| compound | space group | case | theory | result | measured |
|---|---|---|---|---|---|
| yttrium oxyselenide | P-3m1, trigonal | - | AFQMC on cohesion (with the RPA's size correction) | AFQMC cohesive energy 6.816 eV atom⁻¹; relative correlation contribution to the cohesive energy 28 % | - |
| AlFe$_{3}$Ho$_{2}$ | R-3m, rhombohedral | - | r²SCAN | E$_{f}$ -0.17 eV atom⁻¹ | - |
| Tc$_{4}$Zr$_{3}$U | Pmmm, orthorhombic | - | r²SCAN | volume per atom 17.9 Å^3/atom | - |
| inverse trirutile Cr2WO6 | P42/mnm | transition: Néel | HSE06 fit to orders, Monte Carlo | Néel temperature from HSE06 energy mapping 43 K | Néel temperature 44.9 K (from the specific heat, on a polycrystal) |
| FeScSi$_{2}$ | Cmce, orthorhombic | - | r²SCAN | density ρ 4.63 g cm⁻³; decomposition energy (negative if stable) 32 meV per atom; E$_{coh}$ 5.08 eV atom⁻¹; DOS at E$_{F}$ 0.40 per eV per atom | density 4.52 g/cm³ (X-ray density, X-ray diffraction) |
| GaRb$_{3}$F$_{6}$ | Fm-3m, cubic | - | r2SCAN+rVV10 | bulk elastic modulus 43 GPa | - |
| Pt$_{2}$MnSe$_{6}$ | C2/m, monoclinic | - | r²SCAN | volume per atom 23.6 Å^3/atom | - |
| Sr$_{2}$OTe | P4/nmm, tetragonal | - | HSEsol | computed direct band gap 2.70 eV; density ρ 5.04 g cm⁻³ | - |